2H-LiNbS2 (P63/mmc) / PBEsol / volume 15.4 Å³ per atom; vs lab value: volume 15.49 Å³/atom (diffraction)
zinc-blende Si0.5Ge0.5 (F-43m), ε_biax = -0.8% in the (001) plane / PBEsol (remark: without LO-TO splitting) / highest zone-center phonon 415 cm⁻¹; vs lab value: Si0.5Ge0.5 (diamond-type random alloy, Fd-3m): highest zone-centre phonon 490 cm⁻¹ (film, 300 K, Raman scattering)
ordered Ge0.25Si0.75 (P-4m2), ε_biax = -0.8% in the (001) plane / r2SCAN / energy relative to the unstrained cell 1.472 meV/atom / mean in-plane stress, positive in tension -1.402 GPa
wurtzite ZnO (P63mc) / rSCAN / volume 11.8 Å³ per atom; vs lab value: volume 11.90 Å³/atom (293 K, diffraction)
Ti2NbCN2 (I4mm) / PBE / density of states within about 0.2 eV of the Fermi level 0.328 states/eV per atom
ZrRu3 (Pm-3m) / PET-OMat-S (machine-learned potential) / shear modulus (Hill average) 79.75 GPa / Young's modulus (Hill average) 212.4 GPa / elastic constant C11 288.9 GPa / elastic constant C12 171.5 GPa / elastic constant C44 97.89 GPa / Poisson's ratio (Hill average) 0.332
rhombohedral sodium azide, at 3 gigapascals / PBEsol / lowest optical phonon at the zone centre (negative if imaginary) 138.1 cm⁻¹
In2BPSb2 (I-4m2) / PBEsol / volume 25.5 Å³ per atom
calcite (calcium carbonate) / PBEsol / bulk modulus 81 GPa; vs lab value: bulk modulus 70.2 GPa (calcite, isotropic polycrystalline average)
B2NP (P-4m2) / GFN1-xTB (tight binding) / volume 8.8 Å³ per atom
α-LiAlO2 (R-3m), +3.38% shear strain between [0001] and [1-100] / PBEsol / longitudinal speed of sound in a polycrystal 9.238 km/s / transverse speed of sound in a polycrystal 5.611 km/s / elastic Debye temperature 920.5 K; vs lab value: unstrained LiAlO2 (phase not stated): Debye temperature 676 K (calorimetric, low-temperature heat capacity)
hafnium(II) chloride (HfCl2) (Fm-3m) / r2SCAN / formation energy -0.95 eV per atom
wurtzite zinc telluride (P63mc) / PBEsol / volume 28.0 Å³ per atom; vs lab value: volume 27.59 Å³/atom (diffraction)
HfTaC2 (P4/mmm) / PET-OMAD-S (machine-learned potential) / bulk modulus 268 GPa
B2 ruthenium monoaluminide, +3% shear deformation between [110] and [001] / PBEsol / computed band gap 0.00 eV; vs lab value: unstrained RuAl (Pm-3m): band gap 0 eV (metallic, no gap)
Pt3Au (Pm-3m) / PBEsol / density 20.99 g/cm³ / mean distance to the nearest neighbour 2.797 Å / lattice constant a 3.955 Å / mean distance from Pt to its 12 nearest neighbours 2.797 Å / mean distance from Au to its 12 nearest neighbours 2.797 Å
rock-salt yttrium monosulphide / PET-OMat-S (machine-learned potential) / volume 21.1 Å³ per atom; vs lab value: volume 20.65 Å³/atom (diffraction)
zinc-blende GaAs (F-43m) / PBEsol / computed smallest direct gap 0.379 eV; vs lab value: band gap 1.42 eV (zincblende, 297 K, earlier measurement quoted from literature)
GaBP2 (R3m) / LDA / volume 15.3 Å³ per atom
AlB2-type TiB2 (P6/mmm), -4.5% biaxial strain in the (0001) plane / PBEsol (remark: doubtful) / phonon-limited resistivity at 300 K 4.3 μΩ cm; vs lab value: unstrained TiB2 (P6/mmm): resistivity 7 μΩ cm
NbCu2Ir (P4/mmm) / LDA / density of states within about 0.2 eV of the Fermi level 0.924 states/eV per atom / mean Fermi velocity 3.499 10⁵ m/s
CaC2-I (I4/mmm), at 5 GPa / PBEsol / elastic constant C11 133.0 GPa / elastic constant C12 57.62 GPa / elastic constant C13 20.33 GPa / elastic constant C33 310.4 GPa / elastic constant C44 -2.38 GPa
AgCuAl2 (Pmm2) / MACE-MPA-0 (machine-learned potential) / shear modulus (Hill average) 34.87 GPa / Young's modulus (Hill average) 93.53 GPa / Poisson's ratio (Hill average) 0.341 / longitudinal speed of sound in a polycrystal 4.832 km/s / transverse speed of sound in a polycrystal 2.372 km/s / elastic Debye temperature 320.9 K
Ti2VC3 (I4/mmm) / PBEsol / bulk modulus 285 GPa
diamond cubic elemental tin / PBE / volume 36.5 Å³ per atom; vs lab value: volume 34.19 Å³/atom (diffraction)
antifluorite dimagnesium silicide, ε_biax = -1% in the (110) plane / r2SCAN / volume 20.8 Å³ per atom; vs lab value: unstrained Mg2Si (Fm-3m): volume 21.34 Å³/atom (diffraction)
HfSiC2 (P3m1) / PET-OMat-S (machine-learned potential) (remark: without LO-TO splitting) / highest zone-center phonon 775 cm⁻¹
rock-salt calcium monosulfide (Fm-3m), ε_biax = -0.8% in the (111) plane / PBEsol / volume 22.2 Å³ per atom; vs lab value: unstrained CaS (Fm-3m): volume 23.03 Å³/atom (diffraction)
RuIrGeTi (P4mm) / AM05 / density of states within about 0.2 eV of the Fermi level 0.765 states/eV per atom / mean Fermi velocity 2.657 10⁵ m/s
MgO (Fm-3m), -1.2% biaxial strain in the (111) plane / PBE / volume 9.6 Å³ per atom; vs lab value: unstrained MgO (Fm-3m): volume 9.33 Å³/atom (298 K, diffraction)
cubic dirubidium telluride / LDA (remark: doubtful) / hole mass (harmonic mean over directions) 2.067 m_e
ordered BeTe0.5Se0.5 (P-4m2) / GW (G0W0 from PBE) / computed band gap 2.69 eV